Computed values

We ran PBE+U on EuFe₆Co₆B₆ (No. 166) and found that its volume is 10 Å³/atom.
When TiBiFe₂O₆ (No. 146) is calculated with SevenNet-0 (machine-learned potential) (remark: not the ground state), the volume is 12 Å³/atom.
We ran PBE+D3(BJ) on NaI (No. 225) and found that its volume is 33 Å³/atom. When it is measured, the volume is 33.90 Å³/atom (diffraction).
We ran DFT-PBE on Ga₃P₂As (No. 9) (under biaxial strain of -2% in the (001) plane) and found that its volume is 21 Å³/atom.
When α-NaAlO2 (R-3m) is calculated with PET-OMat-S (machine-learned potential), the volume is 10 Å³/atom.
We ran MACE-MPA-0 (machine-learned potential) on Ga6Al2NAs7 (P3m1) and found that its volume is 22 Å³/atom.
When NaBaHfBiO₆ (No. 131) is calculated with SevenNet-0 (machine-learned potential), the volume is 15 Å³/atom.
When TiGeO₄ (No. 65) (at 5 GPa) is calculated with rigid-ion Morse (force field), the volume is 10 Å³/atom.
We ran DFT-PBE on ErFe₂Co₂B (No. 35) and found that its volume is 13 Å³/atom.
When WMoN2 (P3m1) is calculated with DFT-PBE, the volume is 12 Å³/atom.
We ran PBE+D3(BJ) on AgBiO₂ (No. 99) and found that its volume is 15 Å³/atom.
We ran DFT-PBE on SnSi₃Ge₄ (No. 215) (under biaxial strain of -1% in the (001) plane) and found that its volume is 24 Å³/atom.
When ZnS (No. 186) (under biaxial strain of +1.6% in the (0001) plane) is calculated with PET-MAD-S 1.6+D3(BJ) (machine-learned potential), the volume is 20 Å³/atom. In the lab, unstrained ZnS (16-layer polytype, P63mc) shows a volume of 19.78 Å³/atom (diffraction).
We ran DFT-r2SCAN on Hf₂TiVN₄ (No. 99) (under uniaxial strain of -3.6% in the [100] direction) and found that its volume is 10 Å³/atom.
We ran MACE-MPA-0 (machine-learned potential) on BaSrZr₂O₆ (No. 25) and found that its volume is 15 Å³/atom.
We ran DFT (LDA) on rock-salt HgTe and found that its volume is 26 Å³/atom. Experimentally, HgTe (F-43m) has a volume of 33.85 Å³/atom (diffraction).
We ran MACE-MPA-0 (machine-learned potential) on Hf₂ZrMoN₄ (No. 99) (at 4 GPa) and found that its volume is 11 Å³/atom.
When rhombohedral Al₄C₃ (No. 166) (under biaxial strain of +3% in the (0001) plane) is calculated with PET-OMAD-S (machine-learned potential), the volume is 12 Å³/atom. In experiments on unstrained Al4C3 (R-3m), the volume is 11.42 Å³/atom (diffraction).
When CoPtAgAl (P4mm) is calculated with DFT-PBE, the volume is 14 Å³/atom.
When Re₃Mn₃In₂C₂ (No. 115) (under biaxial strain of -3% in the (001) plane) is calculated with DFT-PBEsol (remark: not the ground state), the volume is 12 Å³/atom.
We ran SevenNet-l3i5 (machine-learned potential) on Na₂H₂OS (No. 6) (remark: doubtful: it relaxed to a cell whose proportions differ from the given one's by over 8%) and found that its volume is 15 Å³/atom.
We ran DFT-PBEsol on CdPb₃Te₄ (No. 221) (under biaxial strain of +0.8% in the (001) plane) and found that its volume is 32 Å³/atom.
When Tl₂BiAsSnS₆ (No. 143) is calculated with MACE-MPA-0 (machine-learned potential), the volume is 28 Å³/atom.
When SiGe (No. 40) (under uniaxial strain of -1% in the [010] direction) is calculated with DFT-PBE, the volume is 22 Å³/atom.
We ran PET-OMat-S (machine-learned potential) on W3MoSi8 (C2/m) (at 5 GPa) and found that its volume is 13 Å³/atom.
When YMo₂Co₁₀ (No. 71) is calculated with DFT-PBE, the volume is 13 Å³/atom.
We ran MACE-MPA-0 (machine-learned potential) on LiCuS₂ (No. 58) and found that its volume is 17 Å³/atom.
We ran PET-MAD-S 1.6 (machine-learned potential) on TaVS₅ (No. 107) (at 2 GPa) and found that its volume is 30 Å³/atom.
When Sc₂ZrGeO₇ (No. 36) is calculated with DFT-PBE, the volume is 12 Å³/atom.
We ran MACE-MPA-0 (machine-learned potential) on Cd₂SnGeO₆ (No. 146) and found that its volume is 13 Å³/atom.
We ran PBE+U on Sr₂CrVO₆ (No. 225) and found that its volume is 12 Å³/atom.
When HfSeTe (No. 156) (under uniaxial strain of +3% in the [11̄00] direction) is calculated with PBE+D3(BJ), the volume is 27 Å³/atom.